DFT results

compound, symmetry, system, method, remark, result, observed
MoSSe, "P-6m2, hexagonal", "Bi-on-Mo substitution (next to 6 Se), sublattice concentration 1/8", PBE+D3(BJ), -, "a-axis length 3.260 Å; c 12.55 Å; doped-site bond distance d_avg, averaged over the 6 nearest neighbours 2.788 Å; volumetric strain based on volume per atom 4.390 %", -
C54 TiGe2(100) surface, -, 4.9 Å thick film, rev-vdW-DF2, -, work function 4.48 eV, -
TiPdSi2, Pmn21, "(010) surface, 11.4 Å film", PBE+rVV10L, -, "near-Fermi-level density of states (DOS, window half-width ≈ 0.2 eV) 0.582 states/eV per atom", -
HfZrS4, "P-3m1, trigonal", "neutral S vacancy (next to 3 Hf), referenced to the elemental phases, 24 atoms per supercell, biaxial ε∥ = +1.5% in (0001)", vdW-DF-cx, -, energy of formation 4.62 eV, -
ZrTiSi2, "Pmc21, orthorhombic", "neutral Zr vacancy, 32-atom supercell, referenced to the pure elements", PBE, doubtful: it includes the strain energy of another functional's geometry, energy of formation 3.43 eV, -
YCo5, P6/mmm, -, PBEsol, -, "near-Fermi-level density of states (DOS, window half-width ≈ 0.4 eV) 1.452 states/eV per atom; spin polarization ratio near the Fermi energy -65.99 %; largest atomic spin magnetic moment 1.459 μ_B", "ordered moment 1.48 μB (for Co, 290 K, neutron powder diffraction)"
9R Li, "R-3m, rhombohedral", "substitutional Sc atom (site 2 of 2), sublattice concentration 1/48", PBEsol, -, "near-Fermi-level density of states (DOS, window half-width ≈ 0.4 eV) 0.524 states/eV per atom", -
InAlN2, Pmn21, -, PBE, -, "polycrystalline shear modulus in the Voigt-Reuss-Hill approximation 80.30 GPa; Hill Young's modulus EH 204.8 GPa; polycrystalline Poisson's ratio ν (Hill average) 0.276; calculated Vickers hardness (empirical relation) 12.12 GPa; speed of sound (longitudinal, polycrystalline) 6.933 km/s; transverse acoustic velocity vT in polycrystalline form 3.860 km/s", -
Hf2ZrSe6, "C2/m, monoclinic", "2D form, 1L", rev-vdW-DF2, -, ionization potential 5.78 eV, -
BN, "Fmm2, orthorhombic", "2D form, 1L", rev-vdW-DF2, -, ionization potential 5.97 eV, -
SnSiGe2, "P3m1, trigonal", "Sc-on-Sn substitution, sublattice concentration 1/9", LDA, -, "near-Fermi-level density of states (DOS, window half-width ≈ 0.4 eV) 0.138 states/eV per atom", -
FeSi-type RuSi, -, -, vdW-DF-C09, -, calculated largest gap near EF 0.234 eV; calculated energy separation between the highest filled and lowest empty states 0.234 eV, band gap 0.31 eV (activated resistivity)
LaCu2Si2(100) surface, "I4/mmm, tetragonal", 8.2 Å thick film, PET-MAD-S 1.6 (machine-learned potential), -, E_surf 1.44 J/m², -
Ca4TeSe3, Pm-3m, -, PBEsol, -, volume 26.9 Å3/atom, -
Hf2ZrC3(001) surface, "Immm, orthorhombic", 4.9 Å thick film, r²SCAN, -, work function 3.64 eV, -
Rh, -, "substitutional Fe atom, 6.25% Fe doping", PBEsol, -, "near-Fermi-level density of states (DOS, window half-width ≈ 0.4 eV) 1.294 states/eV per atom; spin polarization ratio near the Fermi energy 2.54 %; net μ_spin per cell 2.25 μ_B; largest atomic spin magnetic moment 2.776 μ_B", -
tetragonal LaC2, -, "neutral O interstitial, C-rich limit, 24-atom supercell", PBEsol, -, energy of formation -2.71 eV, -
YSc3InN5(010) surface, "Imm2, orthorhombic", 6.9 Å thick film, PBEsol, -, calculated electronic band gap 0.68 eV, -
Si3CSn2, Imm2, "(010) surface, 11.8 Å film", r²SCAN, doubtful, "near-Fermi-level density of states (DOS, window half-width ≈ 0.2 eV) 0.197 states/eV per atom", -
FeOCl, "Pmmn, orthorhombic", "2D form, 1L", rev-vdW-DF2, -, mean nearest-neighbour (NN) spacing 2.049 Å; thickness t measured between outermost atomic centres 5.157 Å; a-axis length 3.251 Å; b-axis lattice constant 3.731 Å, -
B20 CoSi(001) surface, "P213, cubic", 6.6 Å thick film, optB86b-vdW, -, work function 4.75 eV, CoSi (P213): work function 4.87 eV (polycrystal)
Al3BiAsSb(11-20) surface, "P3m1, trigonal", 6.4 Å thick film, LDA, doubtful: it includes the strain energy of another functional's geometry, E_surf 0.66 J/m², -
TaMoN2(10-10) surface, "P-3m1, trigonal", 7.5 Å thick film, PBE, -, E_surf 2.02 J/m², -
TiNbN2, "P3m1, trigonal", -, SevenNet-l3i5 (machine-learned potential), -, B0 202 GPa, -